First-principles data

When Sc3TlC (Pm-3m, cubic) is calculated with PBE, the average volume per atom is 18.9 A^3/atom.

In experiments on CuNbO3 (C2/m), the volume is 13.54 Å³/atom (diffraction). When CuNbO3 (R-3c, rhombohedral) is calculated with vdW-DF-C09, the average volume per atom is 11.0 A^3/atom.

We ran LDA on CdCl2-type CdBr2 (R-3m) and found that its average volume per atom is 26.0 A^3/atom.

When NbMoN2 (P-3m1, trigonal) (-2% strain applied along the [0001] axis) is calculated with PBEsol, the average volume per atom is 10.1 A^3/atom.

We ran PET-OMAD-S (machine-learned potential) on ScZn2 (I4/mmm) and found that its average volume per atom is 16.5 A^3/atom.

We ran EAM (force field) on ordered W0.5Mo0.5 (Cmmm, orthorhombic) and found that its average volume per atom is 15.8 A^3/atom.

We ran PBE+D3(BJ) on Ga2Sb2Se3Te3 (Cm) and found that its average volume per atom is 27.0 A^3/atom.

In the lab, unstrained Ag3Sb (Pmm2) shows a volume of 18.69 Å³/atom (diffraction). We ran SevenNet-l3i5 (machine-learned potential) on Ag3Sb (Pmm2, orthorhombic) (-1.6% strain applied along the [100] axis) (remark: doubtful: it relaxed to a cell whose proportions differ from the given one's by over 8%) and found that its average volume per atom is 20.3 A^3/atom.

Measurements on PtSe2 (P-3m1) find a volume of 20.18 Å³/atom (diffraction). We ran rVV10 on CdI2-type PtSe2 and found that its average volume per atom is 21.6 A^3/atom.

When Ba2BiPbO6 (C2/m, monoclinic) is calculated with PBEsol, the average volume per atom is 16.5 A^3/atom.

We ran PBE+U on MgCoCrO4 (Pnma) and found that its average volume per atom is 9.3 A^3/atom.

When wurtzite GaSb (P63mc) (started as Cmc21) is calculated with PBE, the average volume per atom is 30.0 A^3/atom.

We ran r2SCAN on TiTaW6 (Pmmm, orthorhombic) ((001) biaxial strain, ε = +1.6%) and found that its average volume per atom is 16.4 A^3/atom.

We ran SCAN on SrB6 (Pm-3m, cubic) and found that its average volume per atom is 10.4 A^3/atom.

When In2NP (P4/mmm) is calculated with PET-MAD-S 1.6 (machine-learned potential), the average volume per atom is 16.8 A^3/atom.

When La2ScTiO6 (P4/mmm, tetragonal) (at 4 GPa) is calculated with PBE, the average volume per atom is 12.7 A^3/atom.

When YAuAl (F-43m, cubic) is calculated with PBE, the average volume per atom is 24.0 A^3/atom.

When Ca2ScVO6 (I4/m, tetragonal) ((001) biaxial strain, ε = +2%) is calculated with r2SCAN+rVV10, the average volume per atom is 11.7 A^3/atom.

In the lab, RbLaF4 (Pnma) shows a volume of 16.84 Å³/atom (295 K, diffraction). We ran optB88-vdW on RbLaF4 (R-3m, rhombohedral) and found that its average volume per atom is 19.1 A^3/atom.

We ran MACE-MPA-0 (machine-learned potential) on ScY3O6 (P-3m1, trigonal) and found that its average volume per atom is 15.0 A^3/atom.

When CaTiMoO6 (P312, trigonal) is calculated with PBEsol, the average volume per atom is 12.5 A^3/atom.

We ran LDA on MgGeO2 (C2/m, monoclinic) (at 3 GPa) and found that its average volume per atom is 11.2 A^3/atom.

We ran LDA on InAlO3 (Cm, monoclinic) ((001) biaxial strain, ε = -3%) and found that its average volume per atom is 10.3 A^3/atom.

In the lab, SnO (P4/nmm) shows a volume of 18.13 Å³/atom (296 K, diffraction). When SnO (F-43m, cubic) is calculated with rev-vdW-DF2, the average volume per atom is 20.2 A^3/atom.

We ran r2SCAN+D4 on epsilon-InSe and found that its average volume per atom is 29.8 A^3/atom.

When Ag5NiSn2 (Pm, monoclinic) is calculated with PBE, the average volume per atom is 18.5 A^3/atom.

We ran r2SCAN on TaNbCN (P3m1) (+2.4% uniaxial strain along [0001]) and found that its average volume per atom is 11.3 A^3/atom.

When NiPt (R-3m, rhombohedral) is calculated with MEAM (force field), the average volume per atom is 13.2 A^3/atom.

We ran PBE on InAlAsBi (Pmm2, orthorhombic) and found that its average volume per atom is 31.1 A^3/atom.

We ran rev-vdW-DF2 on ordered Sn0.25Ge0.75S0.25Se0.75 (Pm, monoclinic) (+1.2% strain applied along the [010] axis) and found that its average volume per atom is 23.9 A^3/atom.

In the lab, unstrained BrF3 (Cmc21) shows a volume of 16.07 Å³/atom (diffraction). We ran vdW-DF-C09 on BrF3 (Cmc21, orthorhombic) ((001) biaxial strain, ε = +1%) (remark: doubtful: it relaxed to a cell whose proportions differ from the given one's by over 8%) and found that its average volume per atom is 14.9 A^3/atom.

We ran PET-MAD-S 1.6 (machine-learned potential) on ZrWS2 (Pmm2, orthorhombic) (-1% strain applied along the [010] axis) and found that its average volume per atom is 15.9 A^3/atom.